C15 LaPt2: calculated and measured properties

### Band gap
| source | value | notes |
|---|---|---|
| optB88-vdW | 0.00 eV | calculated |
| PW91 | 0.00 eV | calculated |
| LDA+SOC | 0.00 eV | calculated |
| r2SCAN+rVV10 | 0.00 eV | calculated |
| rVV10 | 0.00 eV | calculated |
| HSE06 | 0.00 eV | calculated |
| r2SCAN | 0.00 eV | calculated |
| PBE | 0.00 eV | calculated |
| WC | 0.00 eV | calculated |
| PBEsol | 0.00 eV | calculated |
| LDA | 0.00 eV | calculated |
| PBEsol+SOC | 0.00 eV | calculated |
| vdW-DF | 0.00 eV | calculated |
| vdW-DF3-opt1 | 0.00 eV | calculated |
| experiment | 0 eV | a metal, no gap |

### Lattice constant a
| source | value | notes |
|---|---|---|
| RPBE | 7.919 Å | calculated |
| revTPSS | 7.756 Å | calculated |
| PBE0 | 7.806 Å | calculated |
| HSE06 | 7.804 Å | calculated |
| rev-vdW-DF2 | 7.811 Å | calculated |
| PBE | 7.864 Å | calculated |
| LAK | 7.948 Å | calculated |
| AM05 | 7.732 Å | calculated |
| HSE06+D3 | 7.675 Å | calculated |
| BLYP | 8.028 Å | calculated |
| PBEsol | 7.747 Å | calculated |
| vdW-DF3-opt2 | 7.802 Å | calculated |
| r2SCAN | 7.821 Å | calculated |
| LDA | 7.695 Å | calculated |
| experiment | 7.774 Å | diffraction |
| experiment | 7.781 Å | diffraction |
| experiment | 7.755 Å | diffraction |

### Volume
| source | value | notes |
|---|---|---|
| vdW-DF3-opt2 | 19.79 Å³/atom | calculated |
| B3LYP | 20.94 Å³/atom | calculated |
| SevenNet-0 (machine-learned potential) | 20.26 Å³/atom | calculated |
| PBEsol | 19.38 Å³/atom | calculated |
| SCAN | 19.42 Å³/atom | calculated |
| revTPSS | 19.44 Å³/atom | calculated |
| PBE0 | 19.82 Å³/atom | calculated |
| r2SCAN+rVV10 | 19.68 Å³/atom | calculated |
| AM05 | 19.26 Å³/atom | calculated |
| r2SCAN | 19.95 Å³/atom | calculated |
| LDA | 18.97 Å³/atom | calculated |
| HSE06 | 19.81 Å³/atom | calculated |
| PBE | 20.26 Å³/atom | calculated |
| r2SCAN+D3 | 19.63 Å³/atom | calculated |
| experiment | 19.43 Å³/atom | diffraction |
| experiment | 19.63 Å³/atom | diffraction |